AgYBaS$_2$Se (No. 63); HSE; calculated band-gap energy 2.33 eV
Hg$_2$Cd$_3$Te$_5$ (No. 119); r²SCAN; softest optical mode frequency at q = 0 (negative if unstable) 17.99 1/cm
NaRhBr6 (R-3); HSE; calculated band-gap energy 0.00 eV
S (Cmme); HSE06+D3 (remark: without LO-TO splitting); ω$_{max}$(Γ) 774 1/cm [observed: S (orthorhombic S8, Fddd): highest zone-centre phonon = 470 cm⁻¹ (powder, Raman)]